[r²SCAN] hexagonal Pd2Ge (P-62m, No. 189): volume = 15 Å^3/atom
[vdW-DF-cx] SrAuSi3 (I4mm, No. 107): E_f = -0.4 eV per atom
[QSGW] HgIn2S4 thiospinel, on the r2SCAN structure: calculated smallest direct band-gap energy Eg,dir = 2.03 eV [observed: smallest direct gap 1.75 eV (optical reflection)]
[RPBE] AlB2-type MgB2 (remark: the same as without the splitting, since it is a metal in RPBE): maximum phonon frequency at Γ with the non-analytical term correction = 677 1/cm
[r2SCAN, Reuss's bound at 300 K] Ba2YCu4O8 (Cmmm, No. 65): bulk elastic modulus = 103 GPa [observed: bulk modulus 108.4 GPa (powder, synchrotron X-ray diffraction in helium at room temperature)]
[vdW-DF-cx] cubic Laves phase CeAl2: spin contribution to the Ce magnetic moment = 0.74 μB [observed: ordered moment 0.63 μB (for Ce, average ordered moment, modulated structure)]
[PBEsol] Cd4P2I3 (Pbca, No. 61): calculated band gap = 1.5 eV
[HSE06+D3] CsSbSe2 (P2_1/c, No. 14): E_f = -0.8 eV per atom
[vdW-DF3-opt2] SbSBr (Pnma, No. 62): volume = 26 Å^3/atom [observed: volume 26.01 Å³/atom (diffraction)]
[r²SCAN] wurtzite AgI: volume = 36 Å^3/atom [observed: volume 34.03 Å³/atom (diffraction)]
[vdW-DF2] HoIr (Pm-3m, No. 221): E_f = -1.1 eV per atom [observed: formation enthalpy -161 kJ/mol (298 K, high temperature calorimetry)]
[r2SCAN+rVV10] α-ThC2 (C2/c, No. 15): E_f = -0.4 eV per atom [observed: formation enthalpy -117.2 kJ/mol (monoclinic, 298 K)]
[r2SCAN+rVV10] NbCo3 (P63mc): volume = 12 Å^3/atom
[r²SCAN] LaOBr (P4/nmm, No. 129): lattice parameter along the a axis = 4.142 Å, lattice constant c = 7.647 Å [observed: a = 4.159 Å (PbFCl type)]
[r2SCAN+D4] BaTi4O9 (Pmmn, No. 59): E_f = -3.4 eV per atom
[LAK] CsCl-type IrAl: lattice parameter along the a axis = 3.002 Å [observed: a = 2.985 Å (B2)]
[r2SCAN+D3] Rb2Cu2TiS4 (P42/mcm): E_f = -1.2 eV per atom
[revPBE+D3] seligmannite PbCuAsS3: lattice parameter along the a axis = 7.587 Å, cell parameter along the b axis = 7.933 Å, lattice constant c = 8.481 Å [observed: a = 7.636, b = 8.081, c = 8.747 Å (diffraction, on the paper's own axes)]
[BEEF-vdW] YNiAl2 (Cmcm): E_f = -0.6 eV per atom
[PBE0] olivine-type Cd2GeO4 (Pnma): calculated smallest direct band-gap energy Eg,dir = 3.54 eV
[vdW-DF2] pyrochlore La2Hf2O7: E_f = -3.9 eV per atom
[B3LYP] filled skutterudite PrRu4P12: orientation-averaged shear modulus G = 105 GPa, aggregate Young's modulus = 259 GPa, isotropic Poisson ratio ν = 0.227, C11 = 290 GPa, C12 = 92.3 GPa, C13 = 92.3 GPa
[optB86b-vdW] ferroelectric LiTaO3 (R3c, No. 161): lattice parameter along the a axis = 5.151 Å, lattice constant c = 13.837 Å [observed: a = 5.154, c = 13.783 Å (single crystal)]
[vdW-DF-cx] tetragonal Mn2Sb (P4/nmm): volume = 16 Å^3/atom [observed: volume 18.17 Å³/atom (diffraction)]
[PBEsol] spinel HgCr2Se4: lattice parameter along the a axis = 10.694 Å [observed: a = 10.753 Å (cubic)]
[r2SCANh] FePS3 (C2/m, No. 12), on the r2SCAN+rVV10 structure: calculated band gap = 2.0 eV
[HSE06] RhSi (P2_1/c, No. 14): lattice parameter along the a axis = 4.572 Å, cell parameter along the b axis = 4.542 Å, lattice constant c = 5.529 Å, crystallographic angle β = 115.51 deg [observed: a = 4.589, b = 4.573, c = 5.524 Å (powder, on the paper's own axes)]
[revPBE+D3] scheelite CaWO4: high-frequency relative permittivity = 3.76 [observed: electronic permittivity 3.65 (scheelite, in the basal plane)]
[G0W0@HSE06] Li2O (Fm-3m, No. 225), on the r2SCAN structure: calculated band gap = 8.6 eV [observed: band gap 8.0 eV]
[r2SCAN0] α-SbO2: E_f = -1.5 eV per atom [observed: formation enthalpy -907.5 kJ/mol for Sb2O4, or -1.568 eV/atom (cervantite, 298.15 K)]
[r2SCAN+D4] Ce3Ga3Ge2O10S3 (P-62c): magnetic moment per atom = 0.0 μB/atom
[HSEsol] matlockite-type BiOI: calculated band gap = 2.3 eV [observed: band gap 1.8 eV (PbFCl type, approximate)]